{"formula": "NaRbSe", "sg": "P4/nmm, #129", "xc": "DFT-PBEsol", "softest optical mode frequency at q = 0 (negative if unstable) [cm⁻¹]": -79.96, "mean high-frequency relative permittivity": 4.263, "long-wavelength refractive index n_∞ averaged over polarisation directions": 2.065}
{"formula": "Ge5C", "sg": "P-3m1", "xc": "DFT (r2SCAN)", "density [g/cc]": 5.423, "average distance from each atom to its closest neighbor [Å]": 2.227, "unit-cell edge length a [Å]": 3.762, "length of lattice vector c [Å]": 18.75, "mean distance between the carbon site and the 4 closest atoms [Å]": 2.188}
{"formula": "Ag3CdIn2Pd3Pt3", "sg": "Cmm2, #35", "xc": "DFT-PBEsol", "density [g/cc]": 13.38, "average distance from each atom to its closest neighbor [Å]": 2.768, "unit-cell edge length a [Å]": 4.204, "cell length b [Å]": 12.64, "length of lattice vector c [Å]": 7.335, "mean distance between the cadmium site and the 12 closest atoms [Å]": 2.841}
{"formula": "CoIn", "sg": "Pm-3m, #221", "xc": "DFT-PBEsol", "atomic volume [Å³ per atom]": 14.4}
{"formula": "HfTi2", "sg": "P-62m", "xc": "GAM", "formation enthalpy [eV/atom]": 0.04}
{"formula": "BaCaBiH", "sg": "P-6m2", "xc": "DFT (r2SCAN)", "formation enthalpy [eV/atom]": -0.92}
{"formula": "Cu2Ga2SeTe3", "sg": "C2", "case": "-3.6% biaxial strain in the (001) plane, other dimensions held", "xc": "DD-r2SCANH", "calculated energy band gap [eV]": 1.48}
{"formula": "CHf2NTi2", "sg": "Cmmm, #65", "xc": "PET-OMAD-S (machine-learned potential)", "bulk modulus B [GPa]": 184}
{"formula": "AlGaO8Ta2", "sg": "Cm, #8", "xc": "DFT-PBEsol", "remark": "without LO-TO splitting", "maximum zone-center phonon frequency (no LO-TO splitting) [cm⁻¹]": 931}
{"formula": "F6GaSnTl", "sg": "P3, #143", "xc": "r2SCAN+rVV10", "formation enthalpy [eV/atom]": -2.55}
{"formula": "AlLuO6W", "sg": "P312, #149", "xc": "PET-OMAD-S+D3(BJ) (machine-learned potential)", "softest optical mode frequency at q = 0 (negative if unstable) [cm⁻¹]": 96.08}
{"formula": "Pt3Zn", "sg": "I4/mmm, #139", "xc": "optB88-vdW", "N(E) within ~0.2 eV of E_F [states/eV per atom]": 1.174, "average Fermi velocity [10⁵ m/s]": 2.488}
{"formula": "ReTi2V9", "sg": "Cmmm, #65", "case": "+2% equibiaxial strain in (010)", "xc": "DFT-PBEsol", "N(E) within ~0.4 eV of E_F [states/eV per atom]": 1.505, "E_strain [meV per atom]": 6.803, "average in-plane stress (σ_xx + σ_yy)/2 (tensile > 0) [GPa]": 3.672}
{"formula": "CdGa2Hf", "sg": "P4/mmm, #123", "xc": "PET-OMat-S (machine-learned potential)", "polycrystalline shear modulus in the Voigt-Reuss-Hill approximation [GPa]": 39.95, "E_VRH [GPa]": 104.6, "C11 [GPa]": 135.6, "C12 [GPa]": 74.88, "C13 [GPa]": 60.85, "C33 [GPa]": 160.0}
{"formula": "Co2MgTa", "sg": "P4/mmm, #123", "case": "+1.6% equibiaxial strain in (001)", "xc": "DFT-PBEsol", "net magnetic moment μ [μ_B/atom]": 0.00}
{"formula": "AsO3Y", "sg": "R3m, #160", "xc": "SCAN+rVV10", "remark": "doubtful", "orientationally averaged effective hole mass (harmonic average) [m_0]": 2.287}
{"formula": "CoCuPt8", "sg": "Cmmm", "xc": "DFT-PBEsol", "N(E) within ~0.2 eV of E_F [states/eV per atom]": 1.605, "spin polarisation in the vicinity of the Fermi level [%]": -17.78, "highest spin magnetic moment among all atomic sites [μB]": 1.903}
{"formula": "ZrTiVS6", "sg": "P3m1", "case": "on the lattice of ZrTiSnS6", "xc": "rVV10", "remark": "without LO-TO splitting", "maximum zone-center phonon frequency (no LO-TO splitting) [cm⁻¹]": 335}
{"formula": "TaZr2", "sg": "P6/mmm", "xc": "hybrid DFT (HSE06)", "N(E) within ~0.2 eV of E_F [states/eV per atom]": 0.876, "average Fermi velocity [10⁵ m/s]": 4.323, "polycrystalline shear modulus in the Voigt-Reuss-Hill approximation [GPa]": 45.73, "E_VRH [GPa]": 122.6, "C11 [GPa]": 183.9, "C12 [GPa]": 126.3}
{"formula": "osbornite (titanium(III) nitride)", "case": "under biaxial strain of +1.5% in the (001) plane, other dimensions fixed", "xc": "DFT-PBEsol", "room-temperature resistivity [μΩ·cm]": 16.7, "measured": "unstrained TiN (Fm-3m): resistivity = 25 μΩ cm (bulk)"}
{"formula": "Br2Ca4NP", "sg": "P2/m, #10", "xc": "DFT (r2SCAN)", "softest optical mode frequency at q = 0 (negative if unstable) [cm⁻¹]": 65.55, "mean high-frequency relative permittivity": 4.913, "long-wavelength refractive index n_∞ averaged over polarisation directions": 2.216}
{"formula": "TiPt6Pd", "sg": "P4/mmm", "case": "at 15 GPa", "xc": "HISS", "calculated energy band gap [eV]": 0.00}
{"formula": "B1 magnesium telluride", "xc": "DFT (r2SCAN)", "optical anisotropy Δn (n_e − n_o)": 0.000}
{"formula": "IrNbPb", "sg": "F-43m, #216", "xc": "mBJ", "conduction-band effective mass [m_0]": 0.25}
{"formula": "Cs3RbBr3I", "sg": "Amm2", "xc": "r2SCAN+D3(BJ)-ATM", "conduction-band effective mass [m_0]": 0.38}
{"formula": "HfO6Pb2Ti", "sg": "Cm, #8", "xc": "MACE-MPA-0 (machine-learned potential)", "bulk modulus B [GPa]": 106}
{"formula": "HfNb3", "sg": "Fm-3m, #225", "xc": "DFT (r2SCAN)", "atomic volume [Å³ per atom]": 18.9}
{"formula": "molybdic anhydride-II", "case": "+1.5% equibiaxial strain in (001)", "xc": "hybrid DFT (HSE06)", "calculated minimum vertical band gap [eV]": 4.385, "measured": "MoO3 (orthorhombic alpha-MoO3, Pnma): smallest direct gap = 3.2 eV (nanostructure, diffuse reflectance spectroscopy)"}
{"formula": "Cu2HgS4Sn", "sg": "I-42m, #121", "case": "+0.75% equibiaxial strain in (001)", "xc": "DFT-PBEsol", "softest optical mode frequency at q = 0 (negative if unstable) [cm⁻¹]": 45.08}
{"formula": "Ca3LuRh6Y2", "sg": "Cmmm, #65", "xc": "hybrid DFT (HSE06)", "N(E) within ~0.4 eV of E_F [states/eV per atom]": 0.280, "highest phonon frequency at q = 0 for the cell used in the calculation [cm⁻¹]": 246.8, "alloy formation enthalpy from the P4/mmm parent compounds CaYRh2 and CaLuRh2 [meV per atom]": 1.008}
{"formula": "Br4NbOTl", "sg": "C2, #5", "case": "external pressure of 1 GPa", "xc": "rev-vdW-DF2", "atomic volume [Å³ per atom]": 26.3}
{"formula": "AlAs2GaIn2Sb2", "sg": "Pm, #6", "case": "with the lattice vectors of In2AlGaP2Sb2", "xc": "hybrid DFT (HSE06)", "calculated minimum vertical band gap [eV]": 0.738}